orthorhombic germanium selenide, 2D sheet, 2 layers
functional: rSCAN
E$_{vac}$ − E$_{CBM}$: 3.6 eV
experiment: GeSe (Pnma): electron affinity = 4.27 eV (ionisation energy less the band gap)

cubic palladium diselenide(1 0 0) surface, 6.2 Å film
functional: r2SCAN meta-GGA
E$_{vac}$ − E$_{CBM}$: 5.2 eV
experiment: PdSe2 (Pbca): electron affinity = 4.35 eV (nanostructure, 10.5 nm thick nanosheet)

Pt$_{2}$SnS$_{2}$Te$_{4}$, 2D sheet
functional: DFT (PBEsol)
E$_{vac}$ − E$_{CBM}$: 4.3 eV

monoclinic ordered SnPtS$_{1.5}$Se$_{2.5}$ (Pm), 2D sheet, 2 layers
functional: r²SCAN+rVV10
remark: doubtful
E$_{vac}$ − E$_{CBM}$: 4.9 eV